We ran DFT-PBEsol on ordered Na0.5Li0.5VSe1.5S0.5 in C2/m, #12 (under biaxial strain of -1.5% in the (001) plane) and found that its calculated VBM–CBM gap is 0.27 eV. We ran MS2 on PtAuPb2 in P-3m1, #164 and found that its calculated VBM–CBM gap is 0.00 eV. When Li2MoS4 in Fd-3m is calculated with GW (G0W0 from HSE06), the calculated VBM–CBM gap is 2.12 eV. When KInSe2 (C2/c) is measured, the optical gap is 2.71 eV (at an unstated temperature, from a Tauc plot of absorption, on a film). We ran MS2 on KInSe2 in I-42d, #122 and found that its calculated VBM–CBM gap is 1.89 eV. We ran DFT-HSE06 on SrAuO2 in C2/m, #12 (remark: doubtful: the k-points may have missed a band edge, or a crossing of bands) and found that its calculated VBM–CBM gap is 3.06 eV. When ZnSiO3 in Ibam, #72 (uniaxially strained by -1% along [001]) is calculated with DD-r²SCANH, the calculated VBM–CBM gap is 7.82 eV. We ran HSE06+D3(BJ) on C9H3Br2NO2S in C2/c, #15 and found that its calculated VBM–CBM gap is 3.71 eV. We ran PBEsol+DMFT on Cr2OTeCl2 in Pmmn (at 1 GPa) and found that its calculated VBM–CBM gap is 0.00 eV. We ran DFT-PBEsol on Pd3Si4 in R-3m, #166 and found that its calculated VBM–CBM gap is 0.00 eV. When NbW7 in P4/mmm, #123 is calculated with HISS+SOC, the calculated VBM–CBM gap is 0.00 eV. When Ga4AlP5 in I-4m2 is calculated with DFT (LDA), the calculated VBM–CBM gap is 1.43 eV. We ran DFT-HSE06 on CaPt3B in P4mm, #99 and found that its calculated VBM–CBM gap is 0.00 eV. We ran DFT (LDA) on Cs2ReF6 in P-3m1, #164 (under biaxial strain of +1.5% in the (0001) plane) and found that its calculated VBM–CBM gap is 1.28 eV. When ordered GeSe0.5Te0.5 in Pmn2_1, #31 ((010) biaxial strain, ε∥ = +2.4%, ε⊥ = 0) is calculated with B1WC, the calculated VBM–CBM gap is 1.26 eV. When CrCo5 in Cmmm, #65 (in the CrRh5 lattice) is calculated with DFT-PBEsol, the calculated VBM–CBM gap is 0.00 eV. When Na5CuO2Te in P4/mmm, #123 is calculated with DD-r²SCANH, the calculated VBM–CBM gap is 3.65 eV.